DFT results

Compound; Symmetry; Functional; Calculated bandgap energy [eV]; observed
Na2ZnCl4; Pnma; r²SCAN+rVV10; 5.29; -
cotunnite-type SnCl2; Pnma; an optimally tuned hybrid with spin-orbit coupling; 4.60; band gap 3.9 eV (300 K, diffuse reflectance)
Sr3Na2O4; R-3m, No. 166; HSE; 4.72; -
Cu3LiO2; R-3m, No. 166; HSE; 2.61; -
TiPb2O4; Imm2, No. 44; r²SCAN+rVV10; 2.10; -
Li2AlO2F; P-3m1; HSE; 8.68; -
BiMgRb2Br; P4/nmm, No. 129; rev-vdW-DF2; 0.40; -
PtSe; P4/mbm; HSE; 0.49; -
SnRb2Br2Cl2; I4/mmm, No. 139; HSE; 1.91; -
GaCrMoSc; P42/mmc, No. 131; HSE; 0.48; -
SbF3; Pnma; HSE; 5.76; SbF3 (Ama2): optical gap 4.3 eV (UV-vis-NIR absorption edge)
NaZnP; P4/nmm; HSE; 1.81; -
Tl2K2RbCl5; Immm, No. 71; r²SCAN+rVV10; 3.75; -
AcRbO2; R-3m, No. 166; DD-r²SCANH with spin-orbit coupling; 5.35; -
TiBa3S5; Pnma, No. 62; HSE; 2.73; -
Ga2IBr; Amm2, No. 38; G0W0 with spin-orbit coupling; 2.16; -
Pb2(CO3)F2; Cm; r²SCAN+rVV10; 3.10; -
HfRb2O3; Cmcm, No. 63; HSE; 5.05; -
Mg2LuSbO6; R3, No. 146; HSE; 5.34; -
lanarkite-type MoPb2O5; -; rev-vdW-DF2; 2.72; band gap 4.25 eV (single crystal, optical absorption edge)
Sn3IrAs3; Cm, No. 8; r²SCAN+rVV10; 0.39; -
Sc(H2PO2)3; R-3; HSE; 7.18; -
Bi2BaK4; R-3m, No. 166; HSE; 0.69; -
GaSbSe; P3m1, No. 156; r²SCAN+rVV10; 0.13; -
Sr2PBr; R-3m, No. 166; HSE; 2.22; -
ZrLi2N2; P-3m1, No. 164; HSE; 2.82; -
Rh2HfMg; Fm-3m, No. 225; r²SCAN; 0.00; -
TlNaO; C2/m, No. 12; G0W0 with spin-orbit coupling; 1.71; -
SnKCsClF3; Pnma, No. 62; r²SCAN+rVV10; 3.00; -
Th2N2Se; P-3m1, No. 164; HSE; 2.33; -
Ga2CaSiO6; C2, No. 5; DD-r²SCANH with spin-orbit coupling; 6.91; -
ZnGa2GeO6; R3; DD-RSH-CAM with spin-orbit coupling; 5.47; -